Simulation summary

Crystal, Space group, System, Functional, Remark, Result, lab value
SrPbPI, -, two-dimensional structure, PBEsol+D3, doubtful, electron affinity (EA) 4.78 eV, -
calcium titanium cadmium antimonide (CaTiCd4Sb4), P2/m, -, RPBE, doubtful, mean density of states in a window of roughly ±0.2 eV centred on E_F 0.429 states/eV per atom, -
WZ AlAs, -, -3% biaxial strain in the (0001) plane, PBE, -, E(ε) − E(0) 21.68 meV per atom; average in-plane stress (σ_xx + σ_yy)/2 (tensile > 0) -5.101 GPa, -
silver scandium fluoride (AgScF4), P4/mmm, at 4 GPa, PBEsol, -, atomic volume 15.9 Å³/atom, -
FeNi intermetallic, R-3m, -, PBEsol, -, mean density of states in a window of roughly ±0.2 eV centred on E_F 0.914 states/eV per atom; avg. Fermi velocity v_F 3.457 10⁵ m/s; spin polarization near E_F -45.16 %; highest spin moment of any atom 2.382 μ_B, "Fe0.5Ni0.5 (alloy, Fm-3m): ordered moment 2.54 μB (single crystal, for Fe, 300 K, disordered, neutron scattering)"
BaNi2As2O8, R-3, -, PW91, -, magnetic moment 0.00 μB/atom, -
magnesium iodide (MgI2), -, two-dimensional structure, PBE+D3(BJ), -, electron affinity (EA) 2.58 eV, -
B1 PbTe, -, -, HSE06, -, theoretical E_g (direct) 1.070 eV, "smallest direct gap 0.32 eV (rocksalt, 300 K, direct)"
sodium cadmium phosphide (NaCd4P3), R-3m, -, PET-OMat-S (machine-learned potential), without LO-TO splitting, highest Γ-point phonon frequency 259 cm-1, -
titanium tin oxide (TiSn3O8), C222, -, LDA, -, theoretical E_g (direct) 2.251 eV, -
rock-salt HfN, -, -, LDA, -, atomic volume 11.1 Å³/atom, volume 11.53 Å³/atom (diffraction)
Al2SeS, P-6m2, "+2.4% biaxial strain in the (0001) plane, other dimensions held", PBE+D3(BJ), -, E(ε) − E(0) 9.905 meV per atom; average in-plane stress (σ_xx + σ_yy)/2 (tensile > 0) 2.802 GPa, -